Calculated properties

DFT (r2SCAN) run on ordered Ga0.25Sc0.75N in C2/m finished: mean electron effective mass = 0.36 m_e
SCAN+rVV10 run on NiCoSrP2 in F222, F222 configuration finished: density of states within about 0.4 eV of the Fermi level = 0.563 states/eV per atom, spin polarisation near the Fermi level = 2.05 %, largest spin moment on one atom = 0.987 μB
DFT (PBEsol) run on Gd2CN2O2 in P-3m1, (0001)-plane biaxial strain: +1.6% finished: volume = 14.5 Å³/atom
BLYP+D3(BJ) run on ordered Mg0.25Hg0.75S in R3m, (0001)-plane biaxial strain: +0.8% finished: volume = 25.9 Å³/atom
DFT (PBEsol) run on ordered GeHf0.5Zr0.5O3 in Pm finished: formation energy = -2.56 eV/atom
hybrid DFT (HSE06) run on PtNi3Pd8 in P1, under uniaxial strain of +1.6% in the [100] direction, other dimensions fixed finished: computed band gap = 0.00 eV
DFT (PBEsol) run on Al4Fe5Si in P4/mmm finished: density of states within about 0.2 eV of the Fermi level = 0.997 states/eV per atom, spin polarisation near the Fermi level = -55.72 %, largest spin moment on one atom = 0.736 μB
MGGAC run on elemental antimony in R-3m finished: density of states within about 0.2 eV of the Fermi level = 0.153 states/eV per atom
HSE06@PBE run on Tl3SeO4F in I4/mcm, uniaxial strain ε = +1.2% along [001] finished: computed band gap = 4.03 eV
DFT (r2SCAN) run on Pt5PdFe3Mn in Pmm2 (remark: not the ground state) finished: density of states within about 0.2 eV of the Fermi level = 0.575 states/eV per atom, spin polarisation near the Fermi level = -47.52 %, shear modulus (Hill average) = 75.20 GPa, Young's modulus (Hill average) = 201.1 GPa, largest spin moment on one atom = 4.103 μB, Poisson's ratio (Hill average) = 0.337
r2SCAN+D3(BJ) run on Al2GaSe3 in C2/m finished: volume = 25.0 Å³/atom
hybrid DFT (HSE06) run on rock-salt hafnium mononitride, uniaxial strain ε = -1.2% along [111] finished: density of states within about 0.2 eV of the Fermi level = 0.260 states/eV per atom, mean Fermi velocity = 12.45 10⁵ m/s, energy relative to the unstrained cell = 1.887 meV/atom, uniaxial stress, positive in tension = -4.166 GPa
rev-vdW-DF2 run on SiI3At in Pmn21 finished: hole mass (harmonic mean over directions) = 0.965 m_e
DFT (r2SCAN) run on ordered Hf0.125Ti0.875S in P-6m2 (remark: doubtful: the average over energy may be far from the value at the Fermi level itself, and can even change the other way) finished: density of states within about 0.4 eV of the Fermi level = 0.244 states/eV per atom
DFT (LDA) run on BiCd2SbO6 in R-3 finished: computed smallest direct gap = 2.706 eV
MS-PBEl run on Bi5InEu2 in I4/mmm (remark: not the ground state) finished: computed band gap = 0.00 eV
r2SCAN+rVV10 run on SbGaSeTe2 in R3m, external pressure of 4 GPa finished: volume = 25.7 Å³/atom
DFT (PBEsol) run on In4BNP4 in R3m, uniaxial strain ε = -2.4% along [0001] finished: energy relative to the unstrained cell = 5.861 meV/atom, uniaxial stress, positive in tension = -3.738 GPa
HSE06+D3 run on 3R-molybdenum(IV) selenide in R3m, uniaxial strain ε = +1% along [0001] finished: computed band gap = 1.53 eV; vs experiment: MoSe2 (R3m): optical gap = 1.54 eV (nanostructure, 1 layer, photoluminescence)
GW (G₀W₀@r2SCAN) run on HP1-silicon(IV) sulfide, shear strain of +3.6% between the [010] and [100] directions finished: computed band gap = 5.03 eV
B3LYP run on Zn2PbBaO2S2 in P3m1 finished: computed band gap = 3.54 eV
DFT (PBEsol) run on Al5Cu2Ni2Co in P4mm finished: density of states within about 0.2 eV of the Fermi level = 0.340 states/eV per atom, spin polarisation near the Fermi level = 3.65 %, largest spin moment on one atom = 0.455 μB
HSE12s run on ordered CdS0.5Se0.5 in R-3m, shear strain of +1.5% between the [1-100] and [11-20] directions finished: computed band gap = 0.68 eV
GW (G₀W₀@r2SCAN) run on C18H14O2Se2 in P-1 finished: computed smallest direct gap = 2.407 eV
r2SCAN+rVV10 run on C6H8N3O5Re in P-1, at 4 GPa finished: computed smallest direct gap = 3.369 eV
DFT (r2SCAN) run on Mn2VGe in P4/mmm, same cell size and shape as VMn2Si (remark: doubtful) finished: net magnetic moment = 0.25 μB/atom
mBEEF run on TaFeRh6 in P4/mmm finished: net magnetic moment = 0.48 μB/atom
DFT (r2SCAN) run on Hf2CoGe2 in C2/m, at 15 GPa finished: density of states within about 0.2 eV of the Fermi level = 0.476 states/eV per atom
PET-OMat-S (machine-learned potential) run on CuAg2Co2 in I4mm finished: volume = 13.9 Å³/atom
DFT (LDA) run on Pt3V2 in Immm (remark: doubtful: it includes the strain energy of another functional's geometry) finished: formation energy = -0.55 eV/atom
PET-OMat-S (machine-learned potential) run on GaNbTiC in P-6m2 (remark: without LO-TO splitting) finished: highest zone-center phonon frequency = 643 cm-1
hybrid DFT (HSE06) run on Mg3TeSe2 in Immm finished: lattice constant a = 3.964 Å, lattice constant b = 5.637 Å, lattice constant c = 11.93 Å, density = 4.466 g/cm³, mean distance to the nearest neighbour = 2.732 Å, shortest distance from Se to its first shell of neighbours = 2.693 Å